{"compound": "cubic Ba3 O6 W1", "space_group": "Fm-3m", "method": "GW (G0W0@r²SCAN)", "calculated band gap [eV]": 4.5}
{"compound": "Bi2O2S", "space_group": "P-3m1", "method": "r²SCAN shifted to the HSE06 gap", "refractive index at 589 nm (across c)": 3.30, "refractive index at 589 nm (along c)": 3.34}
{"compound": "monoclinic C4H2Cl2N2", "space_group": "P21/c", "method": "r²SCAN+rVV10", "hole mass (at 13° from [101]) [m_e]": 6.3, "hole mass (along b) [m_e]": 11, "hole mass (at 18° from [10−1]) [m_e]": 21}
{"compound": "Ca2Ru2Ga3", "space_group": "C2/m", "method": "DFT (r2SCAN)", "resistivity times mean free path along worst axis [×10⁻¹⁶ Ω m²]": 36.6}
{"compound": "K3Nd3P4S16", "space_group": "C2/c", "method": "r²SCAN+rVV10", "volume [Å³ per atom]": 27, "expt.": "volume 26.52 Å³/atom (220 K, diffraction)"}
{"compound": "hexagonal Al3 Ga2 Ir1 Sc3", "space_group": "P-62m", "method": "DFT (r2SCAN)", "nearest neighbours (Ir–Al) [Å]": 2.59, "nearest neighbours (Ga–Al) [Å]": 2.60, "nearest neighbours (Sc–Ir) [Å]": 2.79}
{"compound": "monoclinic Na2 O6 Pb1 Rh2", "space_group": "C2/m", "method": "r²SCAN shifted to the HSE06 gap", "refractive index at long wavelengths": 2.43, "electronic permittivity": 5.92, "refractive index at 589 nm": 2.71, "birefringence at long wavelengths": 0.618, "birefringence at 589 nm": 0.905, "onset of direct absorption at 1 per μm [eV]": 2.68}
{"compound": "CsRbPaBr6", "space_group": "P-31c", "method": "r²SCAN+rVV10 shifted to the HSE06 gap", "onset of direct absorption at 1 per μm [eV]": 4.71, "calculated onset above band gap [eV]": 1.33, "onset of direct absorption at 10 per μm [eV]": 4.86, "direct absorption at 589 nm [per μm]": 0.00, "efficiency of an ideal solar cell 0.5 μm thick by direct absorption [%]": 0.0}
{"compound": "ScSn2", "space_group": "Cmcm", "method": "DFT (r2SCAN)", "formation energy [eV per atom]": -0.5}
{"compound": "tetragonal La1 Pd8 Pt4", "space_group": "I4/mmm", "method": "DFT (r2SCAN)", "absorption of a small sphere in water (400 to 700 nm) [μm²/μm³]": 16, "absorption of a small sphere in water (700 to 1350 nm) [μm²/μm³]": 3.8}
{"compound": "Ir5In7", "space_group": "I4mm", "method": "DFT (r2SCAN)", "mean Bader charge (Ir) [e]": -0.96, "mean Bader charge (In) [e]": 0.68}
{"compound": "monoclinic Br5 K1 Pu1", "space_group": "C2/c", "method": "r²SCAN+rVV10", "magnetic moment [μB per atom]": 0.0}
{"compound": "CrVO4", "space_group": "Imma", "method": "r²SCAN+U", "hole mass (along b) [m_e]": 1.6, "hole mass (along c) [m_e]": 1.6, "hole mass (along a) [m_e]": 1.8}
{"compound": "hexagonal Fe17 N3 Y2", "space_group": "P63/mmc", "method": "DFT (r2SCAN)", "mean Bader basin volume (Y) [Å³]": 14.2, "mean Bader basin volume (Fe) [Å³]": 12.6, "mean Bader basin volume (N) [Å³]": 10.3}
{"compound": "Pt6Al2B", "space_group": "Fm-3m", "method": "DFT (r2SCAN)", "field gradient Vzz (Al) [×10²¹ V/m²]": 0.00, "field gradient Vzz (B) [×10²¹ V/m²]": 0.00}
{"compound": "Pb3As2Te6", "space_group": "R-3m", "method": "r²SCAN+rVV10", "volume [Å³ per atom]": 31}